Calculated properties

Experiment gives C16H13NO2 (P-1) a volume of 8.84 Å³/atom (150 K, diffraction). At the r²SCAN+rVV10 level, triclinic C16H13NO2 in P-1, no. 2 shows a volume of 9.1 Å3/atom. At the r²SCAN level, tetragonal Gd2N7P3 in P-421m, no. 113 shows a volume of 11.6 Å3/atom. At the r²SCAN level, orthorhombic Ca2InSn5 in Pbam, no. 55 shows a volume of 26.5 Å3/atom. At the r²SCAN level, tetragonal AlZnZr2 in P4/mmm, no. 123 shows a volume of 18.7 Å3/atom. At the r²SCAN level, Ca5YPd6 in Cmmm shows a volume of 21.5 Å3/atom. At the r²SCAN level, RbK5H6 in C2/m shows a volume of 23.4 Å3/atom. According to r²SCAN+rVV10, triclinic ordered K0.5Li0.5NpBr4 in P-1, no. 2 has a volume of 33.9 Å3/atom. According to r²SCAN+rVV10, trigonal CsI6RbTc in P312, no. 149 has a volume of 50.4 Å3/atom. According to r²SCAN+U+rVV10, Tl2Mn(SO4)2·6H2O in P21/c has a volume of 10.8 Å3/atom. According to r²SCAN, tetragonal Mg2Sr3 in P4/mmm, no. 123 has a volume of 40.9 Å3/atom. According to r²SCAN, monoclinic FLa6N5 in C2/m, no. 12 has a volume of 18.4 Å3/atom. According to r²SCAN, tetragonal Al3Au4La2Si in P-4m2, no. 115 has a volume of 20.5 Å3/atom.